{"compound": "InAl2PAs2", "space_group": "P3m1", "system": "neutral Al vacancy (site 3 of 4), 48-atom cell", "method": "DFT-PBEsol", "largest spin moment on one atom [μB]": 0.268}
{"compound": "V₃Zn₂O₈", "space_group": "C2/m, monoclinic", "method": "r2SCAN+D3(BJ)-ATM", "largest spin moment on one atom [μB]": 0.860}
{"compound": "nickel(II) chloride (NiCl₂)", "space_group": "P6₃mc, hexagonal", "expt.": "NiCl2 (R-3m): ordered moment 2.11 μB (for Ni)", "method": "r2SCAN+rVV10", "largest spin moment on one atom [μB]": 1.594}
{"compound": "NiCoFe", "system": "(001) film, roughly 11 angstroms thick, using the ordered phase's crystallographic axes", "method": "HISS", "largest spin moment on one atom [μB]": 3.288}
{"compound": "CoCrS2Br2", "space_group": "P21/m", "system": "sheet, 1 layer", "method": "HSE03", "largest spin moment on one atom [μB]": 3.093}
{"compound": "CoAgRb₂Cl₆", "space_group": "Fm3̄m, cubic", "system": "substitutional gold on the cobalt site, substituted fraction x = 1/4", "method": "DFT-HSE06", "largest spin moment on one atom [μB]": 2.286}
{"compound": "FeSrO₂Cl (110)", "space_group": "C2/m, monoclinic", "system": "d_slab = 10.8 Å", "method": "HSE12s", "remark": "not the ground state", "largest spin moment on one atom [μB]": 4.144}
{"compound": "hexagonal TbH₃O₃", "method": "DFT-HSE06", "largest spin moment on one atom [μB]": 5.944}
{"compound": "molybdenum oxytrichloride (MoOCl₃)", "space_group": "C2, monoclinic", "system": "substitutional nitrogen on the oxygen site, substituted fraction x = 1/6", "method": "r2SCAN+rVV10", "remark": "doubtful: the result may have an error that comes from the set-up or the analysis", "largest spin moment on one atom [μB]": 0.473}
{"compound": "BaCoTaO5", "space_group": "C2/c", "method": "HLE16", "largest spin moment on one atom [μB]": 2.743}
{"compound": "pentavanadium octasulfide (V₅S₈)", "space_group": "C2/m, monoclinic", "expt.": "ordered moment 1.5 μB (for V, neutron diffraction)", "method": "r2SCAN+D3(BJ)", "largest spin moment on one atom [μB]": 1.933}
{"compound": "Ba₈BO₁₅", "space_group": "Cm, monoclinic", "method": "DFT-r2SCAN", "largest spin moment on one atom [μB]": 0.080}
{"compound": "RhRb₄O₅", "space_group": "I4, tetragonal", "method": "DFT-r2SCAN", "largest spin moment on one atom [μB]": 1.250}
{"compound": "K3CrH6", "space_group": "Fm-3m", "system": "(110) surface, 11.9 Å film", "method": "HSE12s", "largest spin moment on one atom [μB]": 2.467}
{"compound": "cesium nickel tribromide (CsNiBr₃)", "space_group": "P6₃/mmc, hexagonal", "system": "(112̄0) face, d_slab = 7.4 Å", "method": "DFT (LDA)", "largest spin moment on one atom [μB]": 1.338}
{"compound": "copper metasilicate (CuSiO₃)", "space_group": "Pmma, orthorhombic", "method": "GAM", "remark": "not the ground state", "largest spin moment on one atom [μB]": 0.605}